rhombohedral InCdPS (R3m), uniaxially strained by -1.2% along [0001] by PBEsol on HSE06 bands with spin–orbit coupling -> 300 K electron mobility averaged over x, y and z 1224 cm2/V·s, electron mobility μe in the loading direction at T = 300 K 1154 cm2/V·s, average electron mobility perpendicular to the stress at 300 K 1260 cm2/V·s, directionally averaged hole mobility at 300 K 100.1 cm2/V·s, μh along the stress axis at 300 K 29.94 cm2/V·s, μp (⊥ stress, avg., 300 K) 135.2 cm2/V·s
rhombohedral CdMgSeTe (R3m), external pressure of 3 GPa by PBEsol on HSE06 bands with spin–orbit coupling (remark: doubtful) -> 300 K electron mobility averaged over x, y and z 470.5 cm2/V·s, basal-plane electron mobility at 300 K 458.3 cm2/V·s
cubic AuCaBaP (F-43m) by PBEsol on HSE06 bands with spin–orbit coupling -> 300 K electron mobility averaged over x, y and z 363.2 cm2/V·s, directionally averaged hole mobility at 300 K 126.5 cm2/V·s
YScAl2N4 (R3m), -1.6% biaxial strain in the (10-10) plane by PBEsol on HSE06 bands with spin–orbit coupling -> 300 K electron mobility averaged over x, y and z 349.5 cm2/V·s, 300 K electron mobility averaged within the strain plane 362.6 cm2/V·s, electron drift mobility at 300 K, perpendicular to the strain plane 323.3 cm2/V·s, directionally averaged hole mobility at 300 K 302.4 cm2/V·s, average hole mobility in the strained plane at 300 K 353.6 cm2/V·s, component of the hole mobility tensor normal to the strained plane at 300 K 200.2 cm2/V·s
tetragonal Zn2OS (I-42d), (100)-plane biaxial strain: -2.4% by PBEsol on HSE06 bands with spin–orbit coupling -> 300 K electron mobility averaged over x, y and z 399.2 cm2/V·s, 300 K electron mobility averaged within the strain plane 402.4 cm2/V·s, electron drift mobility at 300 K, perpendicular to the strain plane 392.8 cm2/V·s, directionally averaged hole mobility at 300 K 22.16 cm2/V·s, average hole mobility in the strained plane at 300 K 27.53 cm2/V·s, component of the hole mobility tensor normal to the strained plane at 300 K 11.42 cm2/V·s
tetragonal SrSe3 (P-421m) by PBEsol on HSE06 bands with spin–orbit coupling -> 300 K electron mobility averaged over x, y and z 30.18 cm2/V·s, basal-plane electron mobility at 300 K 36.12 cm2/V·s, 300 K electron mobility along the crystallographic c-axis 18.29 cm2/V·s
tetragonal Al2PAs (P-4m2) by PBEsol on HSE06 bands with spin–orbit coupling -> 300 K electron mobility averaged over x, y and z 674.7 cm2/V·s, basal-plane electron mobility at 300 K 564.0 cm2/V·s, 300 K electron mobility along the crystallographic c-axis 896.1 cm2/V·s, directionally averaged hole mobility at 300 K 159.0 cm2/V·s, 300 K ab-plane hole mobility μh 165.9 cm2/V·s
ZrPdSn (F-43m), +1% biaxial strain in the (111) plane by PBEsol on HSE06 bands with spin–orbit coupling -> 300 K electron mobility averaged over x, y and z 224.9 cm2/V·s, 300 K electron mobility averaged within the strain plane 228.8 cm2/V·s, electron drift mobility at 300 K, perpendicular to the strain plane 217.2 cm2/V·s, directionally averaged hole mobility at 300 K 176.7 cm2/V·s, average hole mobility in the strained plane at 300 K 99.53 cm2/V·s, component of the hole mobility tensor normal to the strained plane at 300 K 331.1 cm2/V·s
trigonal AlBN2 (P3m1) by PBEsol on HSE06 bands with spin–orbit coupling -> 300 K electron mobility averaged over x, y and z 136.8 cm2/V·s, basal-plane electron mobility at 300 K 97.64 cm2/V·s, 300 K electron mobility along the crystallographic c-axis 215.2 cm2/V·s
cubic aluminum nitride (F-43m), uniaxially strained by -1.5% along [111] by PBEsol on HSE06 bands with spin–orbit coupling -> 300 K electron mobility averaged over x, y and z 612.2 cm2/V·s, electron mobility μe in the loading direction at T = 300 K 567.2 cm2/V·s, average electron mobility perpendicular to the stress at 300 K 634.7 cm2/V·s, directionally averaged hole mobility at 300 K 47.13 cm2/V·s, μh along the stress axis at 300 K 110.9 cm2/V·s, μp (⊥ stress, avg., 300 K) 15.23 cm2/V·s; vs lab value: unstrained AlN (P63mc): electron mobility = 426 cm²/(V s); unstrained AlN (wurtzite, P63mc): hole mobility = 14 cm²/(V s) (300 K, intrinsic)
tetragonal tin disulfide (I-42d) by PBEsol on HSE06 bands with spin–orbit coupling -> 300 K electron mobility averaged over x, y and z 86.40 cm2/V·s, basal-plane electron mobility at 300 K 89.20 cm2/V·s, 300 K electron mobility along the crystallographic c-axis 80.79 cm2/V·s; vs lab value: SnS2 (P-3m1): electron mobility = 50 cm²/(V s) (single crystal), electron mobility = 18 cm²/(V s) (Hall mobility, n-type), electron mobility = 51.5 cm²/(V s) (295 K, Hall mobility, highest value in a review's table)
orthorhombic AgLiS (Cmme) by PBEsol on HSE06 bands with spin–orbit coupling -> 300 K electron mobility averaged over x, y and z 100.1 cm2/V·s, directionally averaged hole mobility at 300 K 97.97 cm2/V·s